First-principles data

Calculations on stannous chloride (Fm3̄m) with rev-vdW-DF2 yield a mean atomic volume of 27.3 Å3/atom. Experiment gives SnCl2 (Pnma) a volume of 26.49 Å³/atom (diffraction).

With DFT (r2SCAN), we obtain for Cu₂CdPbSeS₃ (P1) a mean atomic volume of 22.9 Å3/atom.

With DFT-PBEsol, we obtain for PtPd₂Al (Fmmm) a mean atomic volume of 14.4 Å3/atom.

With GAM, we obtain for MgHgSn₂As₄ (I4̄) a mean atomic volume of 30.4 Å3/atom.

With PET-OMat-S (machine-learned potential), we obtain for FePd4Ni4 (I4/mmm) (-3% biaxial strain in the (110) plane) a mean atomic volume of 12.6 Å3/atom.

With PET-MAD-S 1.6 (machine-learned potential), we obtain for B2AsSb (R3m) a mean atomic volume of 15.9 Å3/atom.

With MACE-MPA-0 (machine-learned potential), we obtain for WMoIr2Co4 (Amm2) (-0.5% biaxial strain in the (001) plane) a mean atomic volume of 12.7 Å3/atom.

Calculations on MgPb3Sn2Se6 (P3m1) (+2% uniaxial strain along [11-20]) with DFT (LDA) yield a mean atomic volume of 25.7 Å3/atom.

With rVV10, we obtain for Na2LaSbTe3S (Pm) a mean atomic volume of 31.7 Å3/atom.

With DFT (LDA), we obtain for C₄Cl₄S₃ (P1̄) (at 1 gigapascals) a mean atomic volume of 17.6 Å3/atom. When C4Cl4S3 (P-1) at ambient pressure is measured, the volume is 21.18 Å³/atom (180 K, diffraction).

Calculations on Ca₅MgSe₆ (P6̄2m) with DFT-PBEsol yield a mean atomic volume of 30.0 Å3/atom.

Calculations on Sc6Zn6In2Sn (C2/m) with SevenNet-l3i5 (machine-learned potential) yield a mean atomic volume of 19.3 Å3/atom.

With DFT-PBEsol, we obtain for MoW₂Ge (Ama2) a mean atomic volume of 15.0 Å3/atom.

Calculations on MgMn₂HgSTe₃ (Pm) with PET-OMat-S (machine-learned potential) (remark: not the ground state) yield a mean atomic volume of 31.0 Å3/atom.

With SevenNet-l3i5 (machine-learned potential), we obtain for Lu₂NO (P4/mmm) a mean atomic volume of 12.9 Å3/atom.

Calculations on Ga3AlPAs3 (Pmm2) (+1.5% uniaxial strain along [100]) with hybrid DFT (HSE06) yield a mean atomic volume of 22.4 Å3/atom.